Crystal & Symmetry & System & Theory & Remark & Result & experiment \\
\hline
orthorhombic NiPtFeMn & Pmmm & +1.2% biaxial strain in the (001) plane & DFT-LDA & - & near-Fermi-level density of states (DOS, window half-width ≈ 0.4 eV) 1.108 states/eV per atom; largest local spin magnetic moment μ_spin 2.754 Bohr magnetons; strain energy 3.165 meV per atom; mean biaxial stress (tension positive) 3.550 GPa & - \\
cubic CrSi2 & Fm-3m & - & GGA-PBE & - & crystal density 3.936 g/cm³; ⟨dNN⟩ 2.456 Å; lattice parameter along the a axis 5.673 Å; minimum distance from Cr to any other atom 2.456 Å & CrSi2 (C40, P6222): density = 5 g/cm³ (pycnometry) \\
cubic Co2Mo & Fd-3m & - & r²SCAN & - & total magnetic moment per atom 1.36 μ_B/atom & - \\
Chevrel-phase PbMo6S8 & - & +1.5% biaxial strain in the (0001) plane & GGA-PBEsol & - & strain energy 3.230 meV per atom; mean biaxial stress (tension positive) 1.909 GPa & - \\
cubic WHf & Pm-3m & - & GGA-PBE & doubtful: it includes the strain energy of another functional's geometry & E − E(P4/mmm) -148.3 meV per atom & - \\
rhombohedral GaP & R-3m & -1.6% biaxial strain in the (10-10) plane & GGA-PBE & doubtful & average electron effective mass 0.26 m₀ & GaP (F-43m): electron mass = 0.25 m_e (n-type, cyclotron mass, B along [100], pulsed-field cyclotron resonance) \\
CdCoF4 & Cmmm & spins alternating (001) planes & HSE03 & - & largest local spin magnetic moment μ_spin 2.779 Bohr magnetons & - \\
trigonal K2TeO3 & P-3 & -1.5% biaxial strain in the (0001) plane & GGA-PBEsol & - & frequency of the lowest Γ-point optical mode (negative values denote imaginary frequencies) 71.04 cm^-1; average ε∞ 2.948; polarization-averaged long-wavelength refractive index 1.717; signed birefringence (nε − nω) -0.064 & - \\
monoclinic NiPdPt2Si4 & Pm & at 16 GPa & MACE-MPA-0 (machine-learned potential) & - & average volume per atom 13.4 Å³/atom & - \\
rhombohedral HfAl2CaO6 & R32 & at 7.5 GPa & GLLB-SC & - & calculated smallest direct gap 6.853 eV & - \\
MnSiN2 & Pna21 & +0.5% biaxial strain in the (010) plane & GGA-PBEsol & - & average volume per atom 10.5 Å³/atom & unstrained MnSiN2 (Pna21): volume = 10.89 Å³/atom (diffraction) \\
Ti3PtSi4 & Pm & -1.5% uniaxial strain along [001] & GGA-PBEsol & - & average volume per atom 14.5 Å³/atom & - \\
orthorhombic MgSnO2 & Imma & +1% biaxial strain in the (001) plane & rev-vdW-DF2 & - & lattice parameter along the a axis 5.576 Å; lattice parameter b 5.630 Å; unit cell dimension c 8.688 Å; crystal density 4.262 g/cm³; ⟨dNN⟩ 2.069 Å; shortest bond length from O to its first coordination sphere 2.013 Å & - \\
RuRhCo2 & P3m1 & +1.5% biaxial strain in the (0001) plane & GGA-PBEsol & - & strain perpendicular to the (0001) plane -1.021 % & - \\
CdZnSi2O6 & R3 & - & HSE06@PBE & - & calculated electronic band gap 4.73 eV & - \\
tetragonal AlMn3 & I4/mmm & - & revPBE & - & average volume per atom 13.1 Å³/atom & - \\
cubic Ta3HfC4 & Pm-3m & - & GGA-PBE & - & compression modulus 305 GPa & - \\
orthorhombic Sn3HfO8 & C222 & -2.25% biaxial strain in the (001) plane & r²SCAN & - & strain energy 8.722 meV per atom; mean biaxial stress (tension positive) -4.352 GPa & - \\
trigonal SnHfTe4 & P3m1 & - & r²SCAN & doubtful: it includes the strain energy of another functional's geometry & formation energy -0.55 eV per atom & - \\
tetragonal Nb2SnBaO6 & P4/mmm & - & GGA-PBEsol & - & crystal density 6.740 g/cm³; ⟨dNN⟩ 2.186 Å; lattice parameter along the a axis 4.049 Å; unit cell dimension c 8.084 Å; average nearest-neighbor distance at the 12-coordinate Ba site 2.871 Å & - \\
tetragonal TiZrMg2O6 & P4/mmm & - & SevenNet-l3i5 (machine-learned potential) & - & average volume per atom 12.7 Å³/atom & - \\
HfTi2C3 & P-3m1 & - & GGA-PBE & - & ρλ figure of merit for c-axis transport 22.34 10⁻¹⁶ Ω m² & - \\
trigonal Hg4S2SeTe & P3m1 & - & PET-MAD-S 1.6 (machine-learned potential) & - & formation energy -0.20 eV per atom & - \\
Sb2Te3 & - & free-standing 2D crystal & r2SCAN+D3(BJ) & doubtful & hole effective mass mh* harmonically averaged over directions 0.425 m₀ & - \\